formula; symmetry; case; theory; calculated minimum direct energy gap [eV]; experimental value
cubic perovskite BaTiO3; -; +1.8% [110]/[001] shear strain; PBE; 1.756; unstrained BaTiO3 (Pm-3m): band gap = 3.41 eV (thermal gap from high-temperature equilibrium conductivity (above 600 C), conductivity minimum vs PO2)
Pb2ZrTiO6; I4mm; -; HSE06; 4.333; -
NaSbF4; R-3m, rhombohedral; -; HSE06@PBE; 5.004; -
AlBN2; P3m1, trigonal; uniaxially strained by +2.4% along [0001]; PBEsol; 4.651; -
ScInGa2N4; Pm, monoclinic; -; WC; 1.381; -
MgO; -; at p = 6 GPa; PBE0@PBE; 7.684; MgO (rocksalt, Fm-3m) at ambient pressure: band gap = 7.5 eV (approximate value)
InAlO3; P63/mmc; at 4.5 GPa; GW (G₀W₀@PBEsol); 4.674; -
AlSb; F-43m; -0.8% uniaxial strain along [110]; GW (G₀W₀@PBEsol); 2.012; unstrained AlSb (zincblende, F-43m): smallest direct gap = 2.3 eV (0 K, at zone centre)
A-La2O3; -; +2.25% [1-100]/[11-20] shear strain; PBE0@PBE; 6.580; La2O3 (C-form, Ia-3): optical gap = 5.6 eV (film, onset of strong absorption, UV absorption edge)
Mg2AsI; R3m, rhombohedral; uniaxially strained by +1.5% along [11-20]; GW (G₀W₀@PBEsol); 1.534; -
Ti3N2O3; Cmcm, orthorhombic; -; PBE0; 3.610; -
W2S3Se; Cm, monoclinic; -; HSE06@PBE; 2.024; -
Pb4MgSe3Te2; R3m, rhombohedral; -; r2SCAN; 0.982; -
NaLiS2; P3m1, trigonal; +1.5% equibiaxial strain in (0001), other strain components zero; HSE06@PBE; 2.335; -
PbSnO3; P4mm, tetragonal; -; rVV10; 1.609; PbSnO3 (Fd-3m): band gap = 2.8 eV (powder, UV-vis diffuse reflectance)
berlinite (AlPO4); P3121; +1.6% biaxial strain in the (0001) plane, other dimensions held; PBE0@PBE; 8.396; -